First-principles data

compound  symmetry  case  method  longitudinal speed of sound in a polycrystal [km/s]  transverse speed of sound in a polycrystal [km/s]  elastic Debye temperature [K]  measured
cubic SrTiO3  Pm-3m  at 4.5 GPa  rigid-ion Morse (force field)  7.979  4.494  654.3  SrTiO3 (Pm-3m): Debye temperature 515 K (from heat capacity below 9 K, on a single crystal); SrTiO3 (perovskite, Pm-3m): longitudinal speed of sound 8.03 km/s (isotropic aggregate value); SrTiO3 (perovskite, cubic, Pm-3m) at ambient pressure: transverse speed of sound 4.778 km/s (298 K, Hill average of single-crystal constants, ultrasonic pulse)